DFT results

With LDA, we obtain for tetragonal BaSrOSe (P4/mmm, No. 123) (at p = 2 GPa) a calculated minimum vertical band gap of 1.672 eV.
With PBE+D3(BJ), we obtain for InGaSe2 (P63mc) (-1% biaxial strain in the (0001) plane) a calculated minimum vertical band gap of 0.644 eV.
Calculations on Ruddlesden-Popper Ba2PbO4 (I4/mmm) (+1.8% shear strain between [001] and [110]) with HSE06@PBE yield a calculated minimum vertical band gap of 2.840 eV.
With HSE06+D3(BJ), we obtain for α-V2O5 (Pmmn) a calculated minimum vertical band gap of 3.740 eV. As measured, it has a smallest direct gap of 2.3 eV (powder, diffuse reflectance).
With WC, we obtain for a sheet of SnBiSbTe4 a calculated minimum vertical band gap of 0.776 eV.
Calculations on orthorhombic InGa2P2As (Imm2, No. 44) with GW (G₀W₀@PBE) yield a calculated minimum vertical band gap of 1.486 eV.
Calculations on orthorhombic Mg2ZrSiO6 (Pmm2, No. 25) with HSEsol yield a calculated minimum vertical band gap of 4.669 eV.
With GW (G₀W₀@PBE), we obtain for cubic CsO4Cl (F-43m) a calculated minimum vertical band gap of 8.539 eV.
With LDA, we obtain for 4H-SiC (P63mc) (+1% biaxial strain in the (0001) plane) a calculated minimum vertical band gap of 3.425 eV. When unstrained SiC (cubic, F-43m) is measured, the smallest direct gap is 6.0 eV (300 K).
With HSE, we obtain for tetragonal ScNbO4 (P-4m2, No. 115) a calculated minimum vertical band gap of 3.473 eV. When ScNbO4 (monoclinic wolframite-type, P2/c) is measured, the band gap is 4.8 eV (powder, UV-vis diffuse reflectance).
Calculations on wurtzite MgO with GW (G₀W₀@PBE) yield a calculated minimum vertical band gap of 5.845 eV. When MgO (rock salt, Fm-3m) is measured, the band gap is 7.7 eV.
Calculations on orthorhombic LiCuS2 (Pnnm, No. 58) ((010) plane strained biaxially by -3%) with HSE yield a calculated minimum vertical band gap of 1.775 eV.
Calculations on monoclinic ordered Ge0.5Si0.5O2 (P21, No. 4) with HSEsol yield a calculated minimum vertical band gap of 5.873 eV.
With GGA-PBEsol, we obtain for cubic Mg2Si (Fm-3m, No. 225) (remark: doubtful: the gap is so narrow that the bands may be crossed or inverted) a calculated minimum vertical band gap of 1.877 eV. Experimentally, it has a smallest direct gap of 2.27 eV (antifluorite, E0 transition at k = 0, tentative assignment, electroreflectance).
Calculations on tetragonal SnCdO2 (P4mm, No. 99) (at p = 4 GPa) with HSE06@PBE yield a calculated minimum vertical band gap of 1.520 eV.
With r2SCAN0, we obtain for monoclinic Ce3ZrO8 (C2/c, No. 15) ((010) plane strained biaxially by +1.2%) a calculated minimum vertical band gap of 4.631 eV.
Calculations on trigonal CsK2ScV2O8 (P-3m1, No. 164) (ε_[11-20] = -3%, uniaxial) with HSE yield a calculated minimum vertical band gap of 4.686 eV.
Calculations on NaYO2 (R-3m) with rSCAN yield a calculated minimum vertical band gap of 4.982 eV.
Calculations on a sheet of SnSe (+2% biaxial strain in its plane) with HSE06@PBE yield a calculated minimum vertical band gap of 1.543 eV.
With PBE0, we obtain for trigonal HfSnS4 (P-3m1, No. 164) a calculated minimum vertical band gap of 3.271 eV.
With rVV10, we obtain for monoclinic ordered Ba0.5Sr0.5TiO3 (Cm, No. 8) (ε_[010] = -1.5%, uniaxial) a calculated minimum vertical band gap of 2.200 eV. In the lab, Ba0.5Sr0.5TiO3 (alloy, Pm-3m) shows a smallest direct gap of 3.96 eV (film, optical transmittance).
With HSE03, we obtain for layered perovskite Li2SrTa2O7 (I4/mmm, No. 139) ((001) plane strained biaxially by +1.2%) a calculated minimum vertical band gap of 3.834 eV. When Li2SrTa2O7 (Cmcm) is measured, the optical gap is 3.9 eV (roughly, at an unstated temperature, by diffuse reflectance, on a powder).
With PBE0, we obtain for 2H-Si0.5Ge0.5 a calculated minimum vertical band gap of 1.837 eV.
Calculations on WMo3Te8 (Imm2) (+2% biaxial strain in the (010) plane, other dimensions held) with rev-vdW-DF2 yield a calculated minimum vertical band gap of 0.841 eV.